First-principles data

Task: estimate the rev-vdW-DF2 result for orthorhombic B7 In1 N8 (space group Amm2, No. 38) (at 1 GPa).
Answer: longest N–X distance (X = first-shell neighbor) 1.571 Å and volume change -2.555 %

Task: estimate the GGA-PBEsol result for C14 ScFe2 (space group P63/mmc) (spins ferromagnetic).
Answer: ΔH<sub>f</sub> -0.28 eV per atom

Task: estimate the r²SCAN result for a free-standing 2D crystal of WS<sub>2</sub> (tungsten disulfide) (+1% biaxial strain in its plane).
Answer: E(ε) − E(0) 3.135 meV atom⁻¹ and average in-plane stress σ<sub>2D</sub> (+ tensile, − compressive) 1.849 N/m

Task: estimate the GGA-PBEsol result for monoclinic B2 Nb2 O7 S1 (space group Cm, No. 8).
Answer: CBM effective mass 1.81 m0

Task: estimate the GGA-PBEsol result for rhombohedral Cl9 In5 (space group R-3c, No. 167).
Answer: calculated lowest direct bandgap 2.623 eV

Task: estimate the LDA result for orthorhombic Na2 Ni1 O2 (space group Immm, No. 71) (+2% uniaxial strain along [100]) (remark: without LO-TO splitting).
Answer: highest optical phonon frequency at Γ 610 cm^-1

Task: estimate the LDA result for monoclinic Al1 Ga3 O6 (space group Cm, No. 8) (-1.5% biaxial strain in the (001) plane) (remark: doubtful).
Answer: reciprocal of the direction-averaged inverse hole effective mass 2.916 m0

Task: estimate the LDA result for trigonal Hf1 Te6 V1 Zr1 (space group P3m1, No. 156).
Answer: magnetic moment per atom 0.12 μ_B/atom

Task: estimate the r²SCAN result for hexagonal Ce1 Zn5 (space group P6/mmm, No. 191).
Answer: largest atomic spin magnetic moment 0.898 μ_B

Task: estimate the PET-OMat-S (machine-learned potential) result for monoclinic Cl2 Fe3 Na2 P2 (space group C2/c, No. 15).
Answer: cell volume per atom 19.1 Å^3/atom

Task: estimate the revPBE result for rhombohedral Al3 O6 Sc1 (space group R3, No. 146) (remark: doubtful: it includes the strain energy of another functional's geometry).
Answer: ΔH<sub>f</sub> -2.99 eV per atom

Q: What does rigid-ion Morse (force field) give for rutile GeO2 (space group P42/mnm) (remark: without LO-TO splitting)?
A: The highest optical phonon frequency at Γ is 974 cm^-1.
When GeO2 (P42/mnm) is measured, the highest zone-centre phonon is 873 cm⁻¹ (rutile-type, 300 K, micro-Raman spectroscopy).

Q: What does r²SCAN give for trigonal Ga4 S2 Se1 Te1 (space group P3m1, No. 156) (+0.5% biaxial strain in the (0001) plane)?
A: The calculated lowest direct bandgap is 0.696 eV.

Task: estimate the r²SCAN result for rhombohedral B2 Mg1 O6 Zr1 (space group R-3, No. 148).
Answer: calculated E<sub>g</sub> 4.91 eV

Q: What does PET-MAD-S 1.6 (machine-learned potential) give for orthorhombic S10 Ta3 V1 (space group Pmm2, No. 25)?
A: The frequency of the lowest Γ-point optical mode (negative values denote imaginary frequencies) is -248.8 cm^-1.

Task: estimate the GGA-PBE result for rhombohedral Se3 Y4 (space group R-3m, No. 166).
Answer: ΔH<sub>f</sub> -1.54 eV per atom